compound; space group; case; method; remark; result; experimental value
Rb2TaBr6; Fm-3m; cell parameters taken from Cs2TaBr6; WC; -; "density of states within about 0.2 eV of the Fermi level 0.965 states/eV per atom; shear modulus (Hill average) 6.08 GPa; Young's modulus (Hill average) 15.16 GPa; elastic constant C11 15.71 GPa; elastic constant C12 7.08 GPa; elastic constant C44 7.65 GPa"; -
NbMn8Ni3; P3m1; -; vdW-DF-C09; -; net magnetic moment 0.0 μB per atom; -
NaAg2VS3Se; Cm; -; PBEsol; without LO-TO splitting; highest zone-center phonon frequency 430 cm⁻¹; -
Pt7Ni; Fm-3m; under uniaxial strain of -3% in the [111] direction, other dimensions fixed; HSEsol; doubtful: the cells may be in different spin or electronic states, so their differences needn't come from the stated change; "energy relative to the unstrained cell -44.24 meV/atom; uniaxial stress, positive in tension -16.78 GPa"; -
In4Ga3P6Sb; R3m; -; HSE06; -; calculated band gap 0.3 eV; -
ScZr4TiGe4; P4/m; -; HSE06; -; "density of states within about 0.2 eV of the Fermi level 0.609 states/eV per atom; shear modulus (Hill average) 81.89 GPa; Young's modulus (Hill average) 203.3 GPa; elastic constant C11 225.1 GPa; elastic constant C12 90.99 GPa; elastic constant C13 81.19 GPa"; -
Fe3Co2Pt6Ni; Amm2; at 3 GPa; PBEsol; -; "density of states within about 0.4 eV of the Fermi level 1.018 states/eV per atom; spin polarisation near the Fermi level -39.26 %; largest spin moment on one atom 2.928 μB"; -
Fe4Ir2GaSi; P-4m2; -; HSE06; -; net magnetic moment 1.6 μB per atom; -
Ag15P4S16Cl3; I-43d; -3% biaxial strain in the (110) plane; r²SCAN; doubtful: the cells may differ in a second way, such as a distortion that only some of them made, so their differences needn't come from the stated change; "energy relative to the unstrained cell 2.465 meV/atom; mean in-plane stress, positive in tension -1.001 GPa"; -
TaRuP; Pnma; -; r²SCAN; -; density of states within about 0.4 eV of the Fermi level 0.301 states/eV per atom; -
PbGe7SeTe7; Cm; under uniaxial strain of -4.5% in the [100] direction, other dimensions fixed; r²SCAN; -; mean electron effective mass 0.37 electron masses; -
PoSe2; R-3m; -; r2SCAN+rVV10; -; bulk modulus 29 GPa; -
Mn2GeIn; P4/mmm; -; PBEsol; -; formation energy 0.1 eV per atom; -
Au6CdPb; Pmm2; -; MS-PBEl; -; density of states within about 0.2 eV of the Fermi level 0.360 states/eV per atom; -
TiVN2; R-3m; -; TM; -; density of states within about 0.2 eV of the Fermi level 0.571 states/eV per atom; -
TiNiSi3; Cmmm; -; MACE-MPA-0 (machine-learned potential); -; formation energy -0.4 eV per atom; -
Nb4W5; I4/mmm; -; r2SCAN+D3(BJ)+SOC; -; volume 16 Å³ per atom; -
ordered Hf1.5Ti0.5Pt3; Amm2; -1% (001) biaxial strain; PBEsol; -; calculated band gap 0.0 eV; -
Hf4Nb4Mo; I4/mmm; cell parameters taken from Ta4Nb4Mo; MS-B86bl; -; density of states within about 0.2 eV of the Fermi level 1.366 states/eV per atom; -
NiCo2HfO6; R3; -; PBEsol; doubtful; net magnetic moment 0.2 μB per atom; -
CrV2MoN4; P3m1; ordered P3m1 structure with 4% unlike-atom pairs; SevenNet-l3i5 (machine-learned potential); -; formation energy -0.8 eV per atom; -
Sn3SSe2Te3; P3m1; -; LDA; -; density of states within about 0.2 eV of the Fermi level 0.298 states/eV per atom; -
Ta5W4Co; P4/mmm; -; HISS; -; calculated band gap 0.0 eV; -
Ti2Mo2C3N; R-3m; -; PBEsol; -; "density of states within about 0.2 eV of the Fermi level 0.326 states/eV per atom; shear modulus (Hill average) 195.4 GPa; Young's modulus (Hill average) 486.6 GPa; elastic constant C11 584.2 GPa; elastic constant C12 182.2 GPa; elastic constant C13 192.7 GPa"; -
Ta2PdS6; C2/m; (001) biaxial strain, ε∥ = +1.5%, ε⊥ = 0; HSE06+D3(BJ); -; calculated band gap 0.4 eV; Ta2PdS6 (C2/m): band gap 0.82 eV (nanostructure, 3 layers)
Cd4PbTe5; R-3m; at 4.5 GPa; PBEsol; -; volume 26 Å³ per atom; -
Cs2SnF4I2; I4/mmm; -; r²SCAN; -; calculated band gap 3.3 eV; -
YSc2AlN4; Cm; -; r²SCAN; -; mean electron effective mass 0.31 electron masses; -
AgGaSO; Pc; ordered P1 structure with 50% unlike-atom pairs; GW (G0W0@r2SCAN); -; median energy of the optical transitions 7.355 eV; -
ilmenite CdSnO3; -; pressure: 6 GPa; r²SCAN; -; volume 13 Å³ per atom; -
C40 CrSi2; P6222; +1.5% biaxial strain in the (0001) plane, other dimensions held; PET-MAD-S 1.6 (machine-learned potential); -; "energy relative to the unstrained cell 7.113 meV/atom; mean in-plane stress, positive in tension 6.310 GPa"; -
BaIrAlO6; P-31c; -; HSE06; doubtful: it includes the strain energy of another functional's geometry; energy relative to the P312 order -1.208 meV/atom; -